Computed values

| Formula | Symmetry | Functional | Remark | Result | measured |
|---|---|---|---|---|---|
| GdB6 | Pm-3m | PBEsol | - | formation energy per atom -0.5 eV per atom | - |
| C15 cerium dialuminide | - | r2SCANh | - | formation energy per atom -0.6 eV per atom | formation enthalpy -39 kcal/mol, or -0.564 eV/atom (298 K) |
| monoclinic samarium phosphate | - | BLYP | of the electrons alone, at long wavelengths | optical refractive index 1.85; birefringence 0.0799 | - |
| NbRh3 | Pm-3m | MS2 | - | modulus of elasticity in shear (isotropic) 169 GPa; isotropic Young's modulus 422 GPa; effective isotropic Poisson ratio 0.252; stiffness matrix element C11 451 GPa; stiffness matrix element C12 199 GPa; stiffness matrix element C13 199 GPa | - |
| Nb2CAs MAX phase | - | revPBE | - | stiffness matrix element C33 330 GPa; stiffness matrix element C44 158 GPa; stiffness matrix element C66 107 GPa | - |
| AlB2-type erbium disilicide | - | MACE-MPA-0 (a learned potential that was trained on PBE), at its own relaxed structure and not DFT's | - | formation energy per atom -0.5 eV per atom | - |
| beta-palladium hydride | - | AM05 | - | unit cell dimension a 4.065 Å | a = 4.02 Å (diffraction) |
| EuIr2Si2 | I4/mmm | PBEsol | - | longitudinal sound velocity 5.03 km/s; transverse speed of sound 3.00 km/s; Debye temperature (Θ_D) 385 K | Debye temperature 270 K (single crystal, calorimetric, low-temperature specific heat) |
| SrHfO3 | Pnma | rev-vdW-DF2 | - | V/N 14 Å³/atom | - |
| wurtzite gallium nitride | P6_3mc | revPBE+D3 | - | V/N 11 Å³/atom | volume 11.52 Å³/atom (diffraction) |
| GdFeO3 (gadolinium orthoferrite) | Pnma | PBE+U | of the electrons alone, at long wavelengths | optical refractive index 2.57; birefringence 0.0685 | - |
| Mn3Sn | P63/mmc | PBEsol | - | longitudinal sound velocity 5.36 km/s; transverse speed of sound 2.72 km/s; Debye temperature (Θ_D) 376 K | - |